{"compound": "Na₂CdSiO₄", "space_group": "I4̄2m, No. 121", "method": "hybrid DFT (HSE06)", "computed minimum direct energy gap [eV]": 4.50}
{"compound": "Cd₂ZnSe₃", "space_group": "Cc, No. 9", "method": "hybrid DFT (HSE06)", "computed minimum direct energy gap [eV]": 1.75, "computed Eg (with SOC) [eV]": 1.62, "observed": "Cd2ZnSe3 (alloy, P63mc): band gap = 1.99 eV (295 K, photoluminescence)"}
{"compound": "LaAlH₆", "space_group": "R3̄m, No. 166", "method": "hybrid DFT (HSE06)", "computed minimum direct energy gap [eV]": 4.04, "computed Eg (with SOC) [eV]": 3.36, "density ρ [g/cm^3]": 3.72, "E_compound − E_competing phases [meV/atom]": -44}
{"compound": "Sc₂SnO₅", "space_group": "Cmcm, No. 63", "method": "hybrid DFT (HSE06)", "computed minimum direct energy gap [eV]": 5.47, "computed Eg (with SOC) [eV]": 5.33}
{"compound": "GaAsTe", "space_group": "Pnma, No. 62", "method": "hybrid DFT (HSE06)", "computed minimum direct energy gap [eV]": 0.94, "computed Eg (with SOC) [eV]": 0.73}
{"compound": "Zn₅Te₄Se", "space_group": "P3m1, No. 156", "method": "hybrid DFT (HSE06)", "computed minimum direct energy gap [eV]": 1.51}
{"compound": "Sc₃InO₆", "space_group": "R3̄, No. 148", "method": "hybrid DFT (HSE06)", "computed minimum direct energy gap [eV]": 5.88}
{"compound": "Na₂Ti₂O₅", "space_group": "C2/m, No. 12", "method": "hybrid DFT (HSE06)", "computed minimum direct energy gap [eV]": 4.89}
{"compound": "RbNdS2", "space_group": "R-3m", "method": "hybrid DFT (HSE06)", "remark": "4f levels left out", "computed minimum direct energy gap [eV]": 3.66}
{"compound": "CsSmSe₂", "space_group": "R3̄m, No. 166", "method": "hybrid DFT (HSE06)", "remark": "4f levels left out", "computed minimum direct energy gap [eV]": 3.21, "computed Eg (with SOC) [eV]": 2.39}
{"compound": "Cs₂Cu₂TiSe₄", "space_group": "P4₂/mcm, No. 132", "method": "hybrid DFT (HSE06)", "computed minimum direct energy gap [eV]": 2.68, "computed Eg (with SOC) [eV]": 2.22}
{"compound": "LiCuIn2Te4", "space_group": "I-4", "method": "hybrid DFT (HSE06)", "computed minimum direct energy gap [eV]": 1.58}
{"compound": "LiBS2", "space_group": "I-42d", "method": "hybrid DFT (HSE06)", "computed minimum direct energy gap [eV]": 3.36, "density ρ [g/cm^3]": 2.33, "E_compound − E_competing phases [meV/atom]": 9}
{"compound": "BaTa6O16", "space_group": "Amm2", "method": "hybrid DFT (HSE06)", "computed minimum direct energy gap [eV]": 4.49, "density ρ [g/cm^3]": 8.17, "E_compound − E_competing phases [meV/atom]": 7}
{"compound": "Sr₂SnO₄", "space_group": "P4₂/ncm, No. 138", "method": "hybrid DFT (HSE06)", "computed minimum direct energy gap [eV]": 4.56, "computed Eg (with SOC) [eV]": 4.57, "observed": "Sr2SnO4 (Cmce): optical gap = 4.6 eV (roughly, at an unstated temperature, by optical absorption)"}
{"compound": "SnIrSe", "space_group": "P2₁, No. 4", "method": "hybrid DFT (HSE06)", "computed minimum direct energy gap [eV]": 1.31, "computed Eg (with SOC) [eV]": 1.12}
{"compound": "Ga₂BiP", "space_group": "I4̄2d, No. 122", "method": "hybrid DFT (HSE06)", "computed minimum direct energy gap [eV]": 0.55}
{"compound": "Ge₃N₄", "space_group": "P31c, No. 159", "method": "hybrid DFT (HSE06)", "computed minimum direct energy gap [eV]": 3.85, "computed Eg (with SOC) [eV]": 3.80}
{"compound": "Ba₃Ga₂O₆", "space_group": "I4/mmm, No. 139", "method": "hybrid DFT (HSE06)", "computed minimum direct energy gap [eV]": 2.94, "computed Eg (with SOC) [eV]": 2.42}
{"compound": "AlSiCN", "space_group": "Pmn2₁, No. 31", "method": "HSE06+D3", "computed minimum direct energy gap [eV]": 4.85, "density ρ [g/cm^3]": 3.33, "E_compound − E_competing phases [meV/atom]": 50}
{"compound": "Gd2AsO5", "space_group": "P4/n", "method": "hybrid DFT (HSE06)", "computed minimum direct energy gap [eV]": 4.37}
{"compound": "Ba₃Co(CN)₃", "space_group": "P6₃/m, No. 176", "method": "hybrid DFT (HSE06)", "computed minimum direct energy gap [eV]": 1.79}
{"compound": "CdAsP", "space_group": "Pna2₁, No. 33", "method": "hybrid DFT (HSE06)", "computed minimum direct energy gap [eV]": 1.90, "computed Eg (with SOC) [eV]": 1.84, "density ρ [g/cm^3]": 4.76, "E_compound − E_competing phases [meV/atom]": 24}
{"compound": "ZnZrNb₂O₈", "space_group": "P2, No. 3", "method": "hybrid DFT (HSE06)", "computed minimum direct energy gap [eV]": 4.59}